crystal	space group	case	method	remark	result	measured
L10 FeNi	-	-	PBEsol+SOC	-	density of states within about 0.4 eV of the Fermi energy 0.816 states/eV per atom; maximum spin magnetic moment on a single atom 2.610 Bohr magnetons; maximum absolute local orbital moment 0.055 Bohr magnetons	FeNi (alloy, Fm-3m): ordered moment 2.6 μB (for Fe, neutron diffuse scattering)
InPd3Sc4	R-3m	neutral palladium vacancy (VPd) (14-fold site), supercell of 32 atoms	r2SCAN meta-GGA	-	density of states within about 0.4 eV of the Fermi energy 0.655 states/eV per atom	-
Np	P4/nmm	Zr substituting for Np (site 2 of 2), 1 in 32	SOGGA	-	density of states within about 0.4 eV of the Fermi energy 2.555 states/eV per atom	-
In3Zn2La2	P2_1/m	gallium substitutional on zinc (GaZn), site fraction 1/8	DFT (PBEsol)	-	density of states within about 0.4 eV of the Fermi energy 0.472 states/eV per atom	-
eta-Ta2N3	Pnma	-	r2SCAN meta-GGA	doubtful: the cell's symmetry or starting geometry may have kept it from a lower structure	density of states within about 0.4 eV of the Fermi energy 0.270 states/eV per atom	-
phi-In2Ag	-	-	HSE06 hybrid DFT	-	density of states within about 0.4 eV of the Fermi energy 0.336 states/eV per atom	-
CuPd2La2	Immm	neutral copper vacancy (VCu), supercell of 40 atoms	HISS	-	density of states within about 0.4 eV of the Fermi energy 0.577 states/eV per atom	-
niobium monosulfide (NbS)	P3m1	gallium substitutional on niobium (GaNb), site fraction 1/18	DFT (PBEsol)	-	density of states within about 0.4 eV of the Fermi energy 0.591 states/eV per atom	-
B20 nickel monosilicide	-	tin substitutional on silicon (SnSi), x_Sn = 6.25%	DFT-LDA	-	density of states within about 0.4 eV of the Fermi energy 0.361 states/eV per atom	-
Al6WNb	C2/m	-	r2SCAN meta-GGA	-	density of states within about 0.4 eV of the Fermi energy 0.371 states/eV per atom	-
Al6AuBa	P4/mmm	tin substitutional on aluminum (SnAl) (5-fold site), site fraction 1/24	DFT (PBEsol)	-	density of states within about 0.4 eV of the Fermi energy 0.263 states/eV per atom	-
ordered Ba0.5Sr1.5Zn	C2/m	-	HSEsol	-	density of states within about 0.4 eV of the Fermi energy 0.959 states/eV per atom	-